Calculated properties

PBE0@PBE run on Ga2AlP3 (space group P3m1) finished: calculated band gap = 2.93 eV
PBE run on ZnMg2N2 (space group P-3m1) finished: calculated band gap = 0.64 eV
HSE06@PBE run on CsSnI2Br (space group Imma), atomic ordering with Imma symmetry finished: calculated band gap = 0.47 eV [experiment: CsSnI2Br (phase not stated): optical gap 1.37 eV (Tauc plot)]
AM05 run on 3C-GaP finished: calculated band gap = 1.62 eV [experiment: band gap 2.26 eV (cubic, 300 K)]
rSCAN run on MgY2O4 (space group I4/mmm) finished: calculated band gap = 3.61 eV
HSE06 run on sylvite (KCl) finished: calculated band gap = 6.50 eV [experiment: band gap 8.69 eV (ambient conditions)]
HSE06 run on Ge (space group P4_32_12), under uniaxial strain of +1.5% in the [110] direction (remark: doubtful: the step to a band edge, which was taken from another method's bands, may not hold here) finished: calculated band gap = 0.62 eV
HSE06 run on GeSi2 (space group Cm), at 6 GPa finished: calculated band gap = 0.88 eV
HSE06 run on MgGeO3 (space group R32), (0001) biaxial strain, ε∥ = +2.4%, ε⊥ = 0 finished: calculated band gap = 4.31 eV [experiment: unstrained MgGeO3 (Pbca): optical gap 5.68 eV (polycrystal, 295 K, diffuse reflectance)]
HSE06 run on TiO2 (space group Fd-3m), -1.6% uniaxial strain along [001] finished: calculated band gap = 4.74 eV [experiment: TiO2 (TiO2(B)): band gap 3.0 eV (n-type)]
LAK run on CaZrNi6B (space group P4mm), on the lattice of CaZrPt6B finished: calculated band gap = 0.00 eV
r2SCAN run on BaSrNbZrO6 (space group Pmmm), on the lattice of BaSrNbTiO6 finished: calculated band gap = 0.00 eV
PBE run on ordered In0.5Ga1.5O3 (space group R3) finished: calculated band gap = 2.45 eV [experiment: In0.5Ga1.5O3 (alloy, monoclinic beta-Ga2O3 type (dominant), C2/m): band gap 4.55 eV (film)]
PBEsol run on In2Ga2SSe3 (space group P3m1), under uniaxial strain of -1% in the [11-20] direction finished: calculated band gap = 0.40 eV
HSE06 run on perovskite-type RbNbO3 (space group Amm2) finished: calculated band gap = 3.50 eV
rVV10 run on CdZn3S2Se2 (space group R3m) finished: calculated band gap = 1.03 eV